First-principles data

alpha-MnSO<sub>4</sub> by r2SCAN+U => highest spin moment in any atom-centred sphere 4.24 μ_B, avg. spin splitting (VBM − 1 eV to VBM) 0.011 eV, average spin splitting in the lowest 1 eV of unoccupied states 0.010 eV, energy by which the best altermagnetic configuration is favored over the best non-altermagnetic one 0.7 meV per magnetic atom [experimental value: ordered moment = 4.8 μB (orthorhombic, for Mn, 4.2 K)]
wadsleyite-type Mn<sub>2</sub>GeO<sub>4</sub> by r2SCAN+U => pressure derivative of the band gap -7.8 meV/GPa, theoretical derivative of the band gap with respect to ln V 1.23 eV, theoretical hydrostatic deformation potential of the lowest direct gap (dE/d ln V) 1.07 eV, logarithmic volume derivative of the magnetic moment 0.10, bulk modulus 157 GPa [experimental value: Mn2GeO4 (olivine, Pnma): bulk modulus = 123 GPa (powder, 300 K, high-pressure synchrotron x-ray diffraction)]
perovskite SrTaO<sub>2</sub>N by HSE06 hybrid DFT => theoretical E<sub>g</sub>^dir 2.05 eV, bandgap calculated with spin–orbit coupling (SOC) 1.93 eV, theoretical smallest same-k valence-to-conduction gap with SOC 1.93 eV [experimental value: band gap = 2.1 eV, optical gap = 2.1 eV (perovskite, powder, 298 K, diffuse reflectance onset)]
Nb<sub>4</sub>V<sub>2</sub>Zn<sub>3</sub>C<sub>3</sub> (C2/c, monoclinic) by r2SCAN meta-GGA => E<sub>form</sub> -0.4 eV per atom